Calculations on Ba3O9Ti2Zr (Amm2) (uniaxial strain ∥ [100]: -3%) with DFT-PBE yield an average volume per atom of 14.0 A^3/atom.
Calculations on Al2BGaP4 (Pm) (+1% (001) biaxial strain) with DFT-PBE yield a d_max from P to its first coordination shell of 2.446 Å and an ε⊥ (normal to the (001) plane) of -0.813 %.
Calculations on MgLi (Pm-3m) (on the lattice of MgAg) with DFT-r2SCAN yield an electronic DOS in a window of about ±0.2 eV centered on the Fermi energy of 0.370 states/eV per atom and a mean Fermi velocity ⟨vF⟩ of 9.989 10⁵ m/s.
Calculations on GeSi (P63/mmc) (2 GPa) with rSCAN (remark: doubtful: it includes the strain energy of another functional's geometry) yield a H − HWZ of 389.2 meV atom⁻¹.
Calculations on K3Nb2O9Ta (Cm) with WC (remark: doubtful: it includes the strain energy of another functional's geometry) yield a ΔEf of -2.66 eV atom⁻¹.
In experiments on YTaO4 (P2/c), the volume is 12.25 Å³/atom (diffraction). Calculations on M'-yttrium tantalate with DFT-PBE yield an average volume per atom of 12.6 A^3/atom.
With DFT-PBE, we obtain for HfO8Sn3 (Pmm2) a ΔEf of -1.99 eV atom⁻¹.
Calculations on O8Ta3V (P2/m) (+1% (001) biaxial strain) with DFT-r2SCAN yield a magnetic moment per atom of 0.28 μB/atom.
Calculations on RuCuAl2 (Cmme) (+1.2% uniaxial strain along [100]) with WC yield an electronic DOS in a window of about ±0.2 eV centered on the Fermi energy of 0.502 states/eV per atom.
When unstrained SrTiO3 (Pm-3m) is measured, the Young's modulus is 267 GPa and the C44 is 123.6 GPa (single crystal, 293 K, ultrasonic). When unstrained SrTiO3 (cubic perovskite, Pm-3m) is measured, the C11 is 316 GPa. When unstrained SrTiO3 (cubic, Pm-3m) is measured, the C12 is 100.64 GPa (single crystal, 298 K). When unstrained SrTiO3 (perovskite, cubic, Pm-3m) is measured, the shear modulus is 116.78 GPa (298 K, Hill average of single-crystal constants, ultrasonic pulse). With DFT-PBE, we obtain for strontium titanate (Pm-3m) (in the unit cell of SrHfO3) a G_Hill of 68.93 GPa, a Young's modulus (Voigt–Reuss–Hill average) of 161.9 GPa, a c11 of 148.9 GPa, a c12 of 49.83 GPa and a c44 of 86.00 GPa.
With PBE+D3(BJ), we obtain for SnPtTe4 (P3m1) an electronic DOS in a window of about ±0.2 eV centered on the Fermi energy of 0.445 states/eV per atom, a G_Hill of 16.45 GPa, a Young's modulus (Voigt–Reuss–Hill average) of 44.44 GPa, a c11 of 91.53 GPa, a c12 of 48.64 GPa and a c13 of 28.83 GPa.
With DFT-r2SCAN, we obtain for C5Ta4W (R-3m) (+1.5% (0001) biaxial strain) an electronic DOS in a window of about ±0.2 eV centered on the Fermi energy of 0.339 states/eV per atom, an energy difference ΔE with respect to the unstrained lattice of 9.091 meV atom⁻¹ and an avg. in-plane stress (+ = tension) of 9.026 GPa.